α-PtO2 (space group P-3m1) was studied in EV93, where its computed E$_{g}$ equals 1.6 eV. Experiment gives PtO2 (P-3m1) a band gap of 1.8 eV (nanostructure, quoted from Jin et al.).

Within LDA+SOC, Cs$_{3}$Rb$_{3}$TeSe$_{5}$ (space group #157) (superlattice with a 1 + 1 repeat) is found to have a computed E$_{g}$ of 0.5 eV.

Within r2SCAN, BaCaCuZn4Ge3 (space group Pmm2) (superlattice with a 1 + 1 repeat) is found to have a computed E$_{g}$ of 0.0 eV.

B2 MoW (superlattice with a 1 + 1 repeat) was studied in optB88-vdW, where its computed E$_{g}$ equals 0.0 eV.

TiNbC (space group #156) (superlattice with a 3 + 3 repeat) was studied in HSE06, where its computed E$_{g}$ equals 0.0 eV.

Zn$_{4}$SSe$_{3}$ (space group #121) was studied in r2SCAN50, where its computed E$_{g}$ equals 5.1 eV.

Pb2SeS (space group P4/nmm) (2 + 2 superlattice) was studied in PBEsol, where its computed E$_{g}$ equals 0.2 eV. In experiments on PbS0.5Se0.5 (alloy, Fm-3m), the band gap is 0.33 eV (300 K).

Within HSE06, Pt$_{2}$AuZn (space group #123) is found to have a computed E$_{g}$ of 0.0 eV.

RuBi (space group Pnma) was studied in PBEsol, where its computed E$_{g}$ equals 0.0 eV. Experimentally, RuBi (phase not stated) has a band gap of 0 eV (a metal, no gap).

CoNi$_{3}$S$_{4}$ (space group #215) was studied in HSE06 (remark: doubtful), where its computed E$_{g}$ equals 0.0 eV.

Co$_{2}$ZnSi (space group #123) was studied in WC, where its computed E$_{g}$ equals 0.0 eV.

Within HSE06, Fe3Si (space group Pm-3n) is found to have a computed E$_{g}$ of 0.0 eV. Experiment gives Fe3Si (Fm-3m) a band gap of 0 eV (metallic, no gap).

Am$_{2}$O$_{2}$BrCl (space group #99) (superlattice with a 1 + 1 repeat) was studied in PBEsol (remark: doubtful), where its computed E$_{g}$ equals 0.0 eV.

Within HSE06, RbCN (space group #160) is found to have a computed E$_{g}$ of 6.6 eV.

Within r2SCAN+rVV10, PdAg$_{4}$ (space group #71) is found to have a computed E$_{g}$ of 0.0 eV.

Nb5RuSiGe (space group P-4m2) (2 + 2 superlattice) was studied in MS-B86bl, where its computed E$_{g}$ equals 0.0 eV.

Within LAK, a sheet of CrSCl is found to have a computed E$_{g}$ of 2.3 eV.

Within HSE06, Mg$_{2}$RuCu (space group #123) is found to have a computed E$_{g}$ of 0.0 eV.

MnGaB (space group #12) was studied in HSE12s (remark: doubtful), where its computed E$_{g}$ equals 0.3 eV.

Within B1WC, BiSbTe$_{2}$Se$_{2}$ (space group #8) (superlattice with a 1 + 1 repeat) is found to have a computed E$_{g}$ of 1.1 eV.

Within rev-vdW-DF2, Al$_{2}$SeSBr$_{2}$ (space group #6) is found to have a computed E$_{g}$ of 2.3 eV.

2H-WTe$_{2}$ was studied in PBEsol+SOC, where its computed E$_{g}$ equals 0.7 eV. When WTe2 (1T' monolayer, Pmn21) is measured, the band gap is 0.06 eV (monolayer, film, doped, ARPES).

Within HSE06, CdHgZn$_{4}$Se$_{2}$Te$_{4}$ (space group #21) (superlattice with a 1 + 1 repeat) is found to have a computed E$_{g}$ of 0.4 eV.

Within optB88-vdW+SOC, Pd$_{2}$Pt$_{2}$CoNi (space group #99) (superlattice with a 1 + 1 repeat) is found to have a computed E$_{g}$ of 0.0 eV.

CoNiIr$_{4}$Si$_{4}$ (space group #164) (superlattice with a 1 + 1 repeat) was studied in r2SCAN+rVV10, where its computed E$_{g}$ equals 0.0 eV.

A two-dimensional crystal of VSe$_{2}$H was studied in HISS, where its computed E$_{g}$ equals 2.5 eV.

Within r2SCAN, NbRuCoPt (space group #47) is found to have a computed E$_{g}$ of 0.0 eV.

GdH$_{3}$ (space group #194) was studied in OFR2, where its computed E$_{g}$ equals 0.0 eV. When GdH3 (P-3c1) is measured, the optical gap is 2.55 eV (at an unstated temperature, by optical transmission, on a film).

Within rMS-RPBEl, Co$_{2}$Cu$_{2}$NiAg (space group #38) (superlattice with a 1 + 1 repeat) is found to have a computed E$_{g}$ of 0.0 eV.

W$_{2}$Rh$_{4}$CuNi (space group #129) (superlattice with a 2 + 2 repeat) was studied in PBEsol, where its computed E$_{g}$ equals 0.0 eV.

FeNi$_{2}$W (space group #123) was studied in TPSS, where its computed E$_{g}$ equals 0.0 eV.

Nb6CoRh (space group P-4m2) (2 + 2 superlattice) was studied in r2SCAN+rVV10, where its computed E$_{g}$ equals 0.0 eV.